At the HSE06+D3 level, CuC4N3 (Ima2) (on the lattice of AgC4N3) shows a calculated energy gap of 4.5 eV.

At the r2SCAN level, Au3F5HLi3 (Cm, monoclinic) shows a calculated energy gap of 1.1 eV.

As measured, unstrained HfO2 (monoclinic, P21/c) has a band gap of 5.8 eV. According to HSE06, o-hafnium oxide (Pca21, orthorhombic) (under biaxial strain of -3% in the (001) plane, other dimensions fixed) has a calculated energy gap of 6.1 eV.

Measurements on unstrained Mg2N3P (Cmc21) find a band gap of 5.3 eV (powder, N K-edge X-ray emission and absorption spectroscopy). According to HSE06, wurtzite-derived Mg2N3P ((100) plane strained biaxially by -1%) has a calculated energy gap of 5.2 eV.